Simulation summary

Formula  Symmetry  System  Theory  Magnetic moment per atom [μ_B/atom]  experiment
RuTiAl2  Fm-3m  on the lattice of RuNiAl2  DFT (PBEsol)  0.11  -
TaVMo₂Se₈  -  atomically thin sheet  DFT (PBE)  0.05  -
BaFeO3  Pm-3m  spins ferromagnetic  WC  0.71  BaFeO3 (cubic perovskite, Pm-3m): saturation moment per atom = 0.7 μB (powder, in a saturating field, magnetisation)
H₂MnFeO₄  Pmc2₁  [010] axis strained uniaxially by -1%  r2SCAN meta-GGA  0.12  -
Mg₂Mn₂OF₆  Fd-3m  -  r2SCAN meta-GGA  0.00  -
TaMoCo₆  P4/mmm  -  DFT (PBE)  0.13  -
CrPCl  -  atomically thin sheet, in-plane uniaxial ε = +2%, ⊥ shortest lattice translation  WC  0.67  -
MgCu2-type YFe₂  -  under biaxial strain of -3% in the (111) plane  DFT (PBE)  1.00  unstrained YFe2 (Fd-3m): saturation moment per atom = 0.9333 μB